| compound | symmetry | functional | average volume per atom [Å3/atom] | observed |
|---|---|---|---|---|
| Br₅Cs₂GeIPb | I4mm, tetragonal | PBEsol | 37.7 | - |
| ordered Cd₀.₅Hg₀.₅S₀.₅Te₀.₅ | R3m, rhombohedral | PBEsol | 29.5 | - |
| ordered PtGe₀.₅Si₀.₅ | Pmn2₁, orthorhombic | PBEsol | 15.5 | - |
| CaC2-type C₂La | - | PET-MAD-S 1.6 (machine-learned potential) | 17.2 | volume = 16.95 Å³/atom (diffraction) |
| C₆Hf₂Si₃Ti | P31m, trigonal | SevenNet-0 (machine-learned potential) | 12.4 | - |
| GeNiPtSi | P2₁/m, monoclinic | SevenNet-l3i5 (machine-learned potential) | 14.6 | - |
| Si₅Sn | P3m1, trigonal | r2SCAN | 22.3 | - |
| ordered Cd₀.₇₅Zn₀.₂₅Se₀.₅S₀.₅ | Pmm2, orthorhombic | LDA | 24.4 | - |
| ordered Sn₀.₇₅Si₀.₂₅ | Fmm2, orthorhombic | MACE-MPA-0 (machine-learned potential) | 33.1 | - |
| Fe₂PSi | Pmc2₁, orthorhombic | PET-MAD-S 1.6 (machine-learned potential) | 11.0 | - |
| alpha-quartz GeO2 | P3121 | PBE | 14.3 | volume = 13.54 Å³/atom (298 K, diffraction) |
| AlGaInN₃ | Cm, monoclinic | PET-MAD-S 1.6 (machine-learned potential) | 12.3 | - |
| ordered Cd₀.₈Hg₀.₂Te | R3m, rhombohedral | PBEsol | 34.3 | - |
| dolomite C₂CaMgO₆ | - | LDA | 10.4 | volume = 10.67 Å³/atom (297 K, diffraction) |
| NiAg | R-3m | PET-OMAD-S (machine-learned potential) | 13.5 | - |
| Cd₂Se₂TeZn | P3m1, trigonal | r2SCAN | 28.8 | - |